Calculations on LaCuGa₂ in R3̄m, no. 166 (in the LaAuGa₂ lattice) with PBEsol yield a density of states within about 0.2 eV of the Fermi level of 0.491 states/eV per atom and a mean Fermi velocity of 5.000 10⁵ m/s. With BEEF-vdW, we obtain for Cu3Sn in P63/mmc (remark: doubtful) a density of states within about 0.2 eV of the Fermi level of 0.295 states/eV per atom. Calculations on Co₂B in I4/mcm, no. 140 (biaxially strained by +1.6% in the (001) plane, cell otherwise fixed) with HSE06 yield a density of states within about 0.2 eV of the Fermi level of 0.254 states/eV per atom, a spin polarisation near the Fermi level of -12.57 %, a largest spin moment on one atom of 1.728 μB, an energy relative to the unstrained cell of 7.578 meV/atom and a mean in-plane stress, positive in tension of 8.096 GPa. Measurements on unstrained Co2B (tetragonal I4/mcm) find an ordered moment of 0.76 μB (for Co, magnetization). Calculations on TaWMoC₃ in R3, no. 146 with vdW-DF2 yield a density of states within about 0.2 eV of the Fermi level of 0.516 states/eV per atom. With HSE06, we obtain for V₄MoAl in P4/mmm, no. 123 (pressure: 2 GPa) a density of states within about 0.2 eV of the Fermi level of 0.529 states/eV per atom. With PBEsol, we obtain for WSi₃C₄ in Amm2, no. 38 (biaxially strained by -4.5% in the (001) plane, cell otherwise fixed) a density of states within about 0.2 eV of the Fermi level of 0.312 states/eV per atom, an energy relative to the unstrained cell of 72.22 meV/atom and a mean in-plane stress, positive in tension of -25.81 GPa. With HSE06, we obtain for RuRh₃Pt₄ in P4/mmm, no. 123 a density of states within about 0.2 eV of the Fermi level of 0.764 states/eV per atom. Calculations on CaAuGe in P6₃/mmc, no. 194 (in the CaPtGe lattice) with PBEsol yield a density of states within about 0.2 eV of the Fermi level of 0.644 states/eV per atom, a Drude plasma energy (mean over directions) of 5.417 eV, a Drude plasma energy (in the basal plane) of 5.208 eV, a Drude plasma energy (along c) of 5.811 eV, a resistivity times mean free path, ρλ (mean over directions) of 10.91 10⁻¹⁶ Ω m² and a resistivity times mean free path, ρλ (in the basal plane) of 12.95 10⁻¹⁶ Ω m². Calculations on VMnGa in I4mm, no. 107 with LAK yield a density of states within about 0.2 eV of the Fermi level of 0.892 states/eV per atom and a mean Fermi velocity of 2.617 10⁵ m/s. Calculations on TiMoNbIr in F4̄3m, no. 216 (in the TiTaNbIr lattice) with TASK yield a density of states within about 0.2 eV of the Fermi level of 0.551 states/eV per atom and a mean Fermi velocity of 3.002 10⁵ m/s. Calculations on Ag2ZnSn in Cmmm with revTPSS yield a density of states within about 0.2 eV of the Fermi level of 0.315 states/eV per atom. With HSE06, we obtain for Ti₆Cd₂Cu in Fmmm, no. 69 a density of states within about 0.2 eV of the Fermi level of 0.347 states/eV per atom. With r²SCAN+rVV10, we obtain for NiAs-type TiAs in P63/mmc (at 6 GPa) a density of states within about 0.2 eV of the Fermi level of 0.719 states/eV per atom and a mean Fermi velocity of 3.330 10⁵ m/s. With WC, we obtain for In5N4P in R3m a density of states within about 0.2 eV of the Fermi level of 0.063 states/eV per atom. Calculations on Nb₂TiC₃ in Immm, no. 71 with r²SCAN+SOC yield a density of states within about 0.2 eV of the Fermi level of 0.314 states/eV per atom. Calculations on Ta2WRu2 in I4mm with r2SCAN yield a density of states within about 0.2 eV of the Fermi level of 1.302 states/eV per atom, a Drude plasma energy (mean over directions) of 4.211 eV, a Drude plasma energy (in the basal plane) of 4.255 eV, a Drude plasma energy (along c) of 4.121 eV, a resistivity times mean free path, ρλ (mean over directions) of 8.675 10⁻¹⁶ Ω m² and a resistivity times mean free path, ρλ (in the basal plane) of 8.578 10⁻¹⁶ Ω m². With PBEsol, we obtain for TiCu₂Al in Fm3̄m, no. 225 a density of states within about 0.2 eV of the Fermi level of 0.429 states/eV per atom, a mean Fermi velocity of 4.892 10⁵ m/s, a Drude plasma energy (mean over directions) of 4.745 eV and a resistivity times mean free path, ρλ (mean over directions) of 11.33 10⁻¹⁶ Ω m². Calculations on rutile IrO₂ with HSE06 yield a density of states within about 0.2 eV of the Fermi level of 0.386 states/eV per atom. With LDA, we obtain for Mg₂NiCu₃ in R3̄m, no. 166 a density of states within about 0.2 eV of the Fermi level of 0.341 states/eV per atom. With rev-vdW-DF2, we obtain for AuPd₂Al₄ in Cmmm, no. 65 a density of states within about 0.2 eV of the Fermi level of 0.288 states/eV per atom. With r2SCAN, we obtain for Cu2HgPbS4 in I-42m (at 3 GPa) a density of states within about 0.2 eV of the Fermi level of 0.198 states/eV per atom. Calculations on LaPtGe in P63/mmc with HSE06 yield a density of states within about 0.2 eV of the Fermi level of 0.835 states/eV per atom. Calculations on MoAl₅ in Amm2, no. 38 with SCAN yield a density of states within about 0.2 eV of the Fermi level of 0.430 states/eV per atom. Calculations on K₃O₄Br in I4/mmm, no. 139 with HSEsol yield a density of states within about 0.2 eV of the Fermi level of 1.172 states/eV per atom. With LAK, we obtain for Ta₂Nb in I4/mmm, no. 139 a density of states within about 0.2 eV of the Fermi level of 1.408 states/eV per atom and a mean Fermi velocity of 4.788 10⁵ m/s. With HSE06, we obtain for VMoSi2 in Pmm2 (on the lattice of TiMoSi2) a density of states within about 0.2 eV of the Fermi level of 0.527 states/eV per atom and a mean Fermi velocity of 5.101 10⁵ m/s. With HSE06, we obtain for Ti₆Ga₂C in P4/mmm, no. 123 (+2% [001] uniaxial strain) a density of states within about 0.2 eV of the Fermi level of 0.638 states/eV per atom, an energy relative to the unstrained cell of 2.984 meV/atom and a uniaxial stress, positive in tension of 3.236 GPa. Calculations on Zn2ZrTi in P4mm (on the lattice of Mg2ZrTi) with rev-vdW-DF2 yield a density of states within about 0.2 eV of the Fermi level of 0.838 states/eV per atom and a mean Fermi velocity of 3.410 10⁵ m/s. With TASK, we obtain for Mg₄TaO₅ in I4/m, no. 87 a density of states within about 0.2 eV of the Fermi level of 0.476 states/eV per atom. With LDA, we obtain for FePt2Ni in P4/mmm (-0.5% biaxial strain in the (001) plane) a density of states within about 0.2 eV of the Fermi level of 1.097 states/eV per atom, a mean Fermi velocity of 2.824 10⁵ m/s, a spin polarisation near the Fermi level of -55.19 %, a largest spin moment on one atom of 2.925 μB, an energy relative to the unstrained cell of 0.746 meV/atom and a mean in-plane stress, positive in tension of -1.768 GPa. With PBEsol, we obtain for Cu₂ZnSnSeSTe₂ in Cm, no. 8 a density of states within about 0.2 eV of the Fermi level of 0.117 states/eV per atom. Calculations on CaBi in P63/mmc (-1.6% biaxial strain in the (0001) plane) with PBEsol yield a density of states within about 0.2 eV of the Fermi level of 0.344 states/eV per atom, a mean Fermi velocity of 7.834 10⁵ m/s and a mean in-plane stress, positive in tension of -1.391 GPa.